Calculations on BBr3 [No. 176] (under 1 GPa pressure) with HSE06+D3 yield a unit cell dimension a of 6.363 Å, a unit-cell edge length c of 6.754 Å, a crystallographic density Dx of 3.514 g/cm³, a mean nearest-neighbour distance of 1.890 Å, a shortest B–neighbor distance in the first coordination shell of 1.890 Å and a longest B bond length in the first coordination shell of 1.890 Å. Experiment gives BBr3 (BCl3 type, P63/m) at ambient pressure a = 6.406, c = 6.864 Å (90 K). Experiment gives BBr3 (hexagonal, P63/m) at ambient pressure a density of 3.41 g/cm³ (calculated from unit cell).

Calculations on ordered ZrSn0.5Ge0.5O4 [No. 65] with r2SCAN meta-GGA yield a calculated minimum vertical band gap of 2.368 eV.

Calculations on TiNiSi [No. 129] with HSE06 hybrid DFT yield a DOS near EF (about ±0.2 eV) of 0.335 states/eV per atom.

With r2SCAN+SOC, we obtain for TaNbAu [No. 129] a formation energy of -0.15 eV per atom.

Calculations on CdI2-type SiS2 (biaxially strained by +3% in the (0001) plane) with DFT-LDA yield a volume of 18.2 Å^3/atom. In the lab, unstrained SiS2 (I-42d) shows a volume of 21.34 Å³/atom (diffraction).

With SCAN, we obtain for Ba3SrTaNbO9 [P3m1] (remark: doubtful: it includes the strain energy of another functional's geometry) a formation energy of -3.29 eV per atom.

Calculations on RhSi2 [No. 225] with HSE06 hybrid DFT yield a DOS near EF (about ±0.2 eV) of 0.291 states/eV per atom and a mean magnitude of the group velocity on the Fermi surface of 9.919 10⁵ m/s.

Calculations on orthorhombic Cu2GeSe3 with HSE06 hybrid DFT (remark: doubtful: it includes the strain energy of another functional's geometry) yield a formation energy of -0.35 eV per atom. Experimentally, it has a formation enthalpy of -174.5 kJ/mol (298 K, EMF).

With GGA-PBEsol, we obtain for ScZn2 [No. 189] a formation energy of -0.37 eV per atom.

With GGA-PBEsol, we obtain for ordered TaAl0.25Ga0.75B [No. 8] (remark: doubtful: it relaxed to a cell whose proportions differ from the given one's by over 8%) a formation energy of -0.48 eV per atom.

Calculations on GaBiS2 [No. 13] with HSE06 hybrid DFT (remark: doubtful: it includes the strain energy of another functional's geometry) yield a formation energy of -0.48 eV per atom.

Calculations on ordered HgSn0.5Ge0.5As2 [No. 121] with r2SCAN+SOC yield a formation energy of -0.02 eV per atom.

Calculations on TaMoN [No. 129] with HSE06 hybrid DFT yield a volume of 12.2 Å^3/atom. In experiments on it, the volume is 12.34 Å³/atom (diffraction).

Calculations on Cs3NaS [Pm-3m] with SOGGA yield a G_Hill of 4.41 GPa, an aggregate Young's modulus Y (VRH) of 11.24 GPa, an elastic constant C11 of 20.74 GPa, an elastic constant C12 of 2.07 GPa and an elastic constant C44 of 2.53 GPa.

With PET-MAD-S 1.6 (machine-learned potential), we obtain for ordered FrBa0.5Sr0.5F3 [No. 225] (biaxially strained by +2% in the (111) plane) a lowest Γ-point phonon frequency excluding acoustic modes (imaginary reported as negative) of -45.90 cm-1.

With r2SCAN meta-GGA, we obtain for TiHfB2 [Amm2] an electrical resistivity at 300 K of 18.6 uOhm cm.

Calculations on AuIrO2 [P63/mmc] with SevenNet-l3i5 (machine-learned potential) yield a lowest Γ-point phonon frequency excluding acoustic modes (imaginary reported as negative) of 35.62 cm-1.

Calculations on ordered Ga0.5Al0.5As0.75Sb0.25 [No. 35] with vdW-DF3-opt2 yield a volume of 24.5 Å^3/atom.

With Tersoff (force field), we obtain for wurtzite Si0.5Ge0.5 [No. 186] (under 1.5 GPa pressure) a volume of 20.9 Å^3/atom.

With HSE06 hybrid DFT, we obtain for CoGeN2 [No. 194] a formation energy of 0.61 eV per atom.

With r2SCAN meta-GGA, we obtain for HfTiSnO6 [No. 149] (under 1.5 GPa pressure) a unit cell dimension a of 5.158 Å, a unit-cell edge length c of 4.441 Å, a crystallographic density Dx of 7.160 g/cm³, a mean nearest-neighbour distance of 1.990 Å, a shortest Sn–neighbor distance in the first coordination shell of 2.089 Å and a longest Sn bond length in the first coordination shell of 2.089 Å.

With HSE06 hybrid DFT, we obtain for VTa5Pt2 [No. 115] (remark: doubtful: it includes the strain energy of another functional's geometry) a formation energy of -0.54 eV per atom.

With DFT-LDA, we obtain for SiSe2F5 [C2/m] a volume of 14.8 Å^3/atom.

With r2SCAN+D3(BJ), we obtain for monoclinic AlNbO4 [No. 12] a calculated VBM–CBM gap of 4.04 eV.

Calculations on TiNb3S8 [No. 12] with rVV10 yield a calculated VBM–CBM gap of 0.00 eV.

With SevenNet-0 (machine-learned potential), we obtain for Ca3ZnAl3Cd2 [No. 189] (remark: doubtful: it relaxed to a cell whose proportions differ from the given one's by over 8%; without LO-TO splitting) a highest phonon wavenumber at q = 0 (without LO–TO splitting) of 256 cm-1.

With PET-OMat-S+D3(BJ) (machine-learned potential), we obtain for Ti2Ge5C7 [No. 160] (fixed Ti2Si5C7 cell) (remark: without LO-TO splitting) a highest phonon wavenumber at q = 0 (without LO–TO splitting) of 855 cm-1.

With rVV10, we obtain for alpha-HgS (remark: without LO-TO splitting) a highest phonon wavenumber at q = 0 (without LO–TO splitting) of 309 cm-1. Measurements on it find a highest zone-centre phonon of 342 cm⁻¹ (Raman and infrared spectroscopy).

With HSE06 hybrid DFT, we obtain for TlIn4Br5 [No. 71] (remark: doubtful) a harmonic average of the effective mass of holes over crystal directions of 0.356 m_e.

Calculations on eta-AuSn4 [No. 68] (uniaxially strained by +0.8% along [001]) with GGA-PBEsol (remark: without LO-TO splitting) yield a highest phonon wavenumber at q = 0 (without LO–TO splitting) of 139 cm-1.

Calculations on YAu [No. 63] with HSEsol yield a calculated VBM–CBM gap of 0.00 eV.

With WC, we obtain for Ba2SrAs2O8 [No. 166] a harmonic average of the effective mass of holes over crystal directions of 2.522 m_e.